cubic OsTaLiGe (F-43m) by MS0 -> volume 14.0 Å^3/atom
orthorhombic Li4WTa5 (Cmmm) by PBEsol -> volume 16.9 Å^3/atom
rhombohedral Sc2C (discandium carbide) (R-3m) by PBEsol -> volume 17.3 Å^3/atom
alpha-V2O5 (Pmmn) by HSE06+D3(BJ) -> volume 12.5 Å^3/atom; vs measured: volume 12.65 Å³/atom (diffraction)
orthorhombic Co2Mo (Cmcm), at 10 GPa by r2SCAN -> volume 11.4 Å^3/atom
orthorhombic W4Si3Ge5 (Imm2) by PET-OMAD-S (machine-learned potential) -> volume 14.3 Å^3/atom
Pt2Fe5Pd (I4/mmm) by PBEsol -> volume 12.9 Å^3/atom
trigonal ZnHgMgSe3 (P3m1) by BLYP -> volume 28.7 Å^3/atom
Sr2SeTe (P4/nmm) by SevenNet-0 (machine-learned potential) -> volume 38.8 Å^3/atom
tetragonal Ga2InP2As (I-4m2), +2.4% biaxial strain in the (001) plane by BEEF-vdW -> volume 24.5 Å^3/atom
trigonal Ga2BP3 (P3m1), +2.4% uniaxial strain along [0001] by PET-OMat-S (machine-learned potential) -> volume 17.9 Å^3/atom
TiIrHgAl (F-43m) by r2SCAN -> volume 16.1 Å^3/atom
cubic Li4Cl3Br (Pm-3m) by PET-OMat-S (machine-learned potential) -> volume 18.0 Å^3/atom
orthorhombic RhCoW2 (Pmm2) by r2SCAN -> volume 13.8 Å^3/atom
K2NbSbO6 (Fm-3m) by r2SCAN -> volume 12.6 Å^3/atom
orthorhombic YBO2Se (Cmc21) by HSE06 -> volume 19.5 Å^3/atom
monoclinic SnZnCu2Se3Te (Cm), +2.4% biaxial strain in the (001) plane by PBEsol -> volume 24.3 Å^3/atom
rhombohedral VCaSb2 (R3m) by r2SCAN -> volume 26.2 Å^3/atom
cubic NiSi2 (nickel disilicide) (Fm-3m) by r2SCAN -> volume 13.0 Å^3/atom; vs measured: volume 13.17 Å³/atom (diffraction)
Ge2Si3 (Imm2) by PBEsol -> volume 21.0 Å^3/atom
monoclinic Ca3SrGe2O8 (Pm) by r2SCAN+rVV10 -> volume 12.1 Å^3/atom
BaCa2S3 (Immm) by r2SCAN -> volume 27.7 Å^3/atom
rhombohedral B3AlP2As2 (R3m) by r2SCAN -> volume 14.7 Å^3/atom
monoclinic Ga3InN3As (Cm), +3% biaxial strain in the (010) plane by PBEsol -> volume 15.2 Å^3/atom